Calculated properties

rhombohedral Lu2Te3 (space group R-3)
functional: HSE
volume: 34.3 Å³/atom

monoclinic Sr4AsP3F4 (space group Cm)
functional: r²SCAN
volume: 19.6 Å³/atom

monoclinic WSeS (space group C2/m)
functional: PET-OMat-S+D3(BJ) (machine-learned potential)
volume: 18.8 Å³/atom

trigonal ordered Sr0.5Ca0.5AuZn (space group P-3m1)
functional: GGA-PBEsol
volume: 22.6 Å³/atom

hexagonal ScPd6PbGe (space group P-6)
functional: r²SCAN
volume: 16.6 Å³/atom

tetragonal BaRhPdSb2 (space group P4/nmm)
functional: r²SCAN
volume: 23.8 Å³/atom

BaSrAs4F16 (space group C2/m)
functional: rev-vdW-DF2
volume: 15.5 Å³/atom

orthorhombic ordered Mg0.5Zn0.5Se (space group Pmn2_1)
functional: vdW-DF-cx
volume: 25.1 Å³/atom

orthorhombic Cs5KS6 (space group Amm2)
functional: r²SCAN
volume: 38.6 Å³/atom

orthorhombic Nb2ZrCr (space group Cmmm)
functional: r²SCAN
volume: 17.6 Å³/atom

monoclinic ordered Cd0.5Hg0.5Se0.25Te0.25S0.5 (space group Cm)
functional: SevenNet-0+D3(BJ) (machine-learned potential)
volume: 28.6 Å³/atom

tetragonal V4FeGe3 (space group I4/mcm)
functional: r²SCAN
volume: 13.4 Å³/atom

scheelite-type SrMoO4 (space group I4_1/a)
functional: GGA-PBEsol
volume: 14.4 Å³/atom
observed: volume 14.59 Å³/atom (diffraction)

orthorhombic CrMn3Ni2 (space group Amm2)
functional: MEAM (force field)
volume: 11.9 Å³/atom

monoclinic ordered MgGe0.5Si0.5O3 (space group P2_1/c)
functional: r2SCAN+rVV10
volume: 8.6 Å³/atom

monoclinic ordered Rb0.5K0.5GaH (space group Cm)
functional: SOGGA
volume: 22.2 Å³/atom